Q: What does PBEsol give for Fe3Al [I4/mmm, no. 139] (under biaxial strain of -2% in the (001) plane)?
A: The mean density of states in a window of roughly ±0.2 eV centred on E_F is 0.989 states/eV per atom, the spin polarization near the Fermi level is -41.27 %, the highest spin magnetic moment among all atomic sites is 2.290 μ_B, the strain energy per atom is 3.100 meV per atom and the direction-averaged in-plane stress σ_ip (positive for tension) is -1.166 GPa.
In experiments on unstrained Fe3Al (ordered bcc, Fm-3m), the ordered moment is 2.14 μB (for Fe, Fe site with eight Fe neighbours).

Q: What does MACE-MPA-0 (machine-learned potential) give for LuFeGe2 [Cmcm]?
A: The formation energy is -0.40 eV atom⁻¹.

Task: estimate the r²SCAN0 result for SrBr2 [R-3m].
Answer: calculated minimum direct energy gap 6.503 eV

Q: What does r2SCAN give for CuIn3Sb2Te2 [P-4m2]?
A: The formation energy is -0.30 eV atom⁻¹.

Q: What does GLLB-SC give for Ga2F3 [C2/m] (at 8 GPa)?
A: The calculated minimum direct energy gap is 3.689 eV.

Q: What does HSE06 give for LaAgTiO4 [P4/nmm, no. 129]?
A: The atomic volume is 13.3 Å3/atom.
Measurements on it find a volume of 13.31 Å³/atom (diffraction).

Task: estimate the rVV10 result for Cr2CdC [Cm] (spins 120° spiral) (remark: doubtful).
Answer: net magnetization 0.00 μ_B/atom

Task: estimate the PET-MAD-S 1.6 (machine-learned potential) result for Fr3RbAg4 [Pmmm, no. 47].
Answer: atomic volume 44.0 Å3/atom

Task: estimate the HSE06 result for TiSi [P2_13, no. 198].
Answer: mean density of states in a window of roughly ±0.2 eV centred on E_F 0.651 states/eV per atom

Task: estimate the LDA result for NaFeP [P4/nmm] (remark: doubtful: it includes the strain energy of another functional's geometry).
Answer: formation energy -0.59 eV atom⁻¹

Task: estimate the HSE06+D3 result for InSeBr [P3m1].
Answer: unit-cell edge length a 3.949 Å, unit cell dimension c 6.421 Å, D_calc 5.241 g/cc and ⟨d_NN⟩ 2.721 Å
Experiment gives InSeBr (CdCl2 type, R-3m) a density of 5.11 g/cm³ (experimental density, not X-ray).

Task: estimate the HSE06 result for Cs3Rb3Bi2 [P3m1, no. 156].
Answer: calculated minimum direct energy gap 0.456 eV

Task: estimate the rVV10 result for C4H6O2 [Fdd2, no. 43] (pressurized to 2 GPa).
Answer: m_e* 1.73 m₀

Task: estimate the PBEsol result for CaCu5-type YCo5 (-1% uniaxial strain parallel to [11-20]).
Answer: unit cell dimension c 3.900 Å, D_calc 8.132 g/cc, ⟨d_NN⟩ 2.456 Å, shortest Co–X distance (X in the first shell) 2.388 Å, distance from cobalt to the furthest atom in its first coordination sphere 2.417 Å and mean transverse normal strain 0.341 %
When unstrained YCo5 (CaCu5 type, P6/mmm) is measured, the density is 7.618 g/cm³ (X-ray density). When unstrained YCo5 (P6/mmm) is measured, a = 4.945, c = 3.958 Å (degassed, hydrogen removed).

Q: What does MACE-MPA-0 (machine-learned potential) give for Cu12Ga3Ge [Fmm2, no. 42]?
A: The atomic volume is 12.7 Å3/atom.

Task: estimate the r2SCAN result for PtCu3 [Pm-3m, no. 221].
Answer: unit-cell edge length a 3.685 Å, D_calc 12.80 g/cc, ⟨d_NN⟩ 2.605 Å, shortest Cu–X distance (X in the first shell) 2.605 Å and distance from copper to the furthest atom in its first coordination sphere 2.605 Å
As measured, it has a = 3.682 Å (ordered Cu3Au type).